{"formula": "RbKCdO2", "sg": "I4mm", "xc": "M06-SX", "calculated E_g (direct) [eV]": 3.202}
{"formula": "InGaSe₂I₂", "sg": "Cm", "case": "+1.5% biaxial strain in the (010) plane", "xc": "HSE06+D3(BJ)", "calculated E_g (direct) [eV]": 2.032, "E(ε) − E(0) [meV/atom]": 1.638, "average of the two in-plane principal stresses (tension taken as positive) [GPa]": 0.530}
{"formula": "tellurium dioxide", "sg": "C2", "case": "at 1.5 GPa", "xc": "DD-r²SCANH", "calculated E_g (direct) [eV]": 4.381, "lab value": "TeO2 (alpha-TeO2 (paratellurite), P41212) at ambient pressure: smallest direct gap 3.79 eV (powder, diffuse reflectance spectroscopy)"}
{"formula": "Rb₂Na₂ZrS₃Se", "sg": "P1", "xc": "DFT-HSE06", "calculated E_g (direct) [eV]": 4.015}
{"formula": "ordered Mg₀.₇₅Zn₀.₂₅Se", "sg": "P4/mmm", "xc": "WC", "calculated E_g (direct) [eV]": 0.702}
{"formula": "calcium oxide", "sg": "P6₃/mmc", "case": "+0.75% biaxial strain in the (0001) plane", "xc": "HISS", "calculated E_g (direct) [eV]": 5.874, "lab value": "unstrained CaO (NaCl type, Fm-3m): smallest direct gap 6.88 eV (single crystal, 2 K, direct gap at X point)"}
{"formula": "monoclinic HfO2", "sg": "P21/c", "case": "+2% biaxial strain in the (010) plane", "xc": "HLE17", "calculated E_g (direct) [eV]": 4.515, "lab value": "unstrained HfO2 (monoclinic, P21/c): smallest direct gap 5.61 eV (powder, 300 K, diffuse reflectance)"}
{"formula": "RbLiGeF₆", "sg": "P312", "xc": "DFT-PBEsol", "calculated E_g (direct) [eV]": 6.292}
{"formula": "B3 beryllium sulfide", "case": "-0.5% biaxial strain in the (111) plane", "xc": "DFT-HSE06", "calculated E_g (direct) [eV]": 6.848}
{"formula": "TiSiC₂", "sg": "P4̄m2", "case": "at 15 GPa", "xc": "TPSSh", "calculated E_g (direct) [eV]": 1.191}
{"formula": "GaAlBAs₃", "sg": "P3m1", "case": "+3% biaxial strain in the (0001) plane", "xc": "LC-ωPBE", "calculated E_g (direct) [eV]": 5.397}
{"formula": "BaAg₂SiTe₄", "sg": "I222", "xc": "mTASK", "calculated E_g (direct) [eV]": 0.691}